Simulation summary

## intermetallic LaPdPt<sub>2</sub> (space group R-3m, rhombohedral)
DFT (r2SCAN) results
platinum electric field gradient (V<sub>zz</sub>): -27.2 ×10²¹ V/m²
(V<sub>xx</sub> − V<sub>yy</sub>)/V<sub>zz</sub> at the Pt site: 0.62

## CuInO(PO4) (space group Pnma), at 600 K
DFT (r2SCAN) results
median mean free path Λ of thermal energy carriers: 18 nm
median τ of heat-carrying phonons: 4.1 ps

## Ag<sub>2</sub>O<sub>3</sub> (silver oxide) (space group Fdd2, orthorhombic), holes in the valence band
HSE06 + spin-orbit coupling results
Seebeck coefficient at 900 K and a carrier concentration of 1e+18 cm⁻³: 832 uV/K
Seebeck coefficient at 900 K and a carrier concentration of 1e+19 cm⁻³: 636 uV/K
Seebeck coefficient at 900 K and a carrier concentration of 1e+20 cm⁻³: 438 uV/K
Seebeck coefficient at 900 K and a carrier concentration of 1e+21 cm⁻³: 248 uV/K

## Mg2Ir (space group I4/mmm)
DFT (r2SCAN) results
iridium electric field gradient (V<sub>zz</sub>): 8.30 ×10²¹ V/m²
(V<sub>xx</sub> − V<sub>yy</sub>)/V<sub>zz</sub> at the Ir site: 0.00

## La<sub>5</sub>AlGe<sub>2</sub> (lanthanum aluminum germanide) (space group I4/mcm, tetragonal)
DFT (r2SCAN) results
total DOS at the Fermi energy: 0.88 per eV per atom
bare electronic specific heat coefficient γ: 16.48 mJ/(mol K²)

## kesterite-type Cu<sub>2</sub>ZnGeSe<sub>4</sub>
GW (G0W0@r2SCAN) results
calculated E<sub>g</sub> (direct): 0.91 eV
calculated E<sub>g</sub>^SOC: 0.88 eV
calculated smallest same-k valence-to-conduction gap with SOC: 0.88 eV
expt.: band gap = 1.38 eV (powder, diffuse reflectance)

## Dy<sub>2</sub>OS<sub>2</sub> (space group Pnma, orthorhombic), antisite S on the O sublattice, under the most favorable growth conditions for the defect
r2SCAN with HSE06 band edges results
remark: further charges may be stable
ΔE<sub>f</sub>(q = +2) with the Fermi energy at the VBM: -0.29 eV

## Mg<sub>2</sub>InSbN<sub>4</sub> (space group Pmn2<sub>1</sub>, orthorhombic), holes in the valence band
HSE06 + spin-orbit coupling results
largest ratio of power factor to scattering time at 300 K: 13 ×10¹⁰ W/(m K² s)
largest ratio of power factor to scattering time at 600 K: 32 ×10¹⁰ W/(m K² s)
largest ratio of power factor to scattering time at 900 K: 45 ×10¹⁰ W/(m K² s)